{"compound": "HfZrO4", "space_group": "P21", "system": "(100) surface, 15.1 Å film", "method": "DFT (PBEsol)", "electron affinity (EA) [eV]": 3.80}
{"compound": "tin copper oxide (SnCuO2)", "space_group": "P4mm, tetragonal", "system": "2D slab, 3L", "method": "PBE+D3(BJ)", "remark": "doubtful: the k-mesh, or the interpolation on it, may be too coarse", "average DOS within approximately ±0.2 eV of the Fermi level [states/eV per atom]": 0.386}
{"compound": "B2 RuAl", "space_group": "Pm-3m", "system": "neutral Al vacancy, 32-atom cell", "method": "r2SCAN meta-GGA", "mean outward displacement of first-shell atoms from the defect site [Å]": -0.074, "greatest distance moved by any host atom [Å]": 0.074}
{"compound": "(110) thortveitite-type YPS surface", "system": "5.4 Å slab", "method": "HSE06@PBE", "calculated smallest direct gap [eV]": 5.474}
{"compound": "zirconium tantalum aluminum carbide (Zr3Ta3Al2C4)", "space_group": "P-3m1, trigonal", "system": "neutral vacancy on the Ta sublattice (V_Ta) (6-fold site), 36-atom cell, chemical potentials of the pure elements", "method": "PET-OMAD-S (machine-learned potential)", "defect formation enthalpy ΔH_f [eV]": 6.90}
{"compound": "magnesium zinc selenide (MgZnSe2)", "system": "(11-20)-oriented film, approximately 10 Å thick, with Te on the outermost Se sites", "method": "HSE06@PBE", "electron affinity (EA) [eV]": 3.17}
{"compound": "chromium monoboride (CrB)", "space_group": "Cmcm, orthorhombic", "method": "DFT (PBEsol)", "atomic volume [Å3/atom]": 8.1, "experimental value": "volume 8.55 Å³/atom (diffraction)"}
{"compound": "NaCl-type stannous telluride", "method": "SCAN", "remark": "doubtful: it includes the strain energy of another functional's geometry", "ΔH_f [eV per atom]": -0.21, "experimental value": "formation enthalpy -61.1 kJ/mol, or -0.317 eV/atom (cubic)"}
{"compound": "sodium iron arsenide (NaFeAs)", "space_group": "P4/nmm, tetragonal", "system": "Co substituting for Fe (Co_Fe), site fraction 1/8", "method": "DFT (PBEsol)", "average DOS within approximately ±0.4 eV of the Fermi level [states/eV per atom]": 0.512}
{"compound": "Hf2Sn6PS15", "space_group": "Cm, monoclinic", "system": "far configuration", "method": "DFT (PBE)", "cell spin magnetic moment [μB]": 2, "largest on-site spin moment [μB]": 0.544, "E(pair) − E(isolated defects) [eV]": 0.229}
{"compound": "Ce2NAs", "system": "(11-20)-oriented film, approximately 8 Å thick, indexed in the ordered unit cell, with Y on the outermost Ce sites", "method": "DFT (PBEsol)", "electron work function [eV]": 3.06}
{"compound": "Cr3Si-type Nb3Si", "method": "DFT (PBEsol)", "polycrystalline longitudinal sound velocity [km s⁻¹]": 6.329, "isotropic aggregate V_S [km s⁻¹]": 3.374, "Debye characteristic temperature from elastic data [K]": 443.8, "experimental value": "Debye temperature 310 K (A15)"}
{"compound": "K4AgAuBi2 intermetallic", "space_group": "C2/m, monoclinic", "method": "DFT (PBE)", "atomic volume [Å3/atom]": 36.7}
{"compound": "CoNiB2", "space_group": "Amm2", "system": "(010) surface, 7.2 Å film", "method": "DFT (PBEsol)", "mean nearest-neighbour distance [Å]": 1.916, "film thickness (nucleus to nucleus) [Å]": 5.682, "smallest interatomic separation [Å]": 1.751}
{"compound": "CuPt-ordered GaAlAs2", "space_group": "R3m", "system": "(11-20) surface, 6.0 Å film", "method": "DFT (PBEsol)", "ionization potential (IP) [eV]": 5.21}
{"compound": "calcium zirconium ruthenium oxide (Ca2ZrRuO6)", "space_group": "I4/m, tetragonal", "method": "DFT (PBEsol)", "total magnetic moment per atom [Bohr magnetons per atom]": 0.20}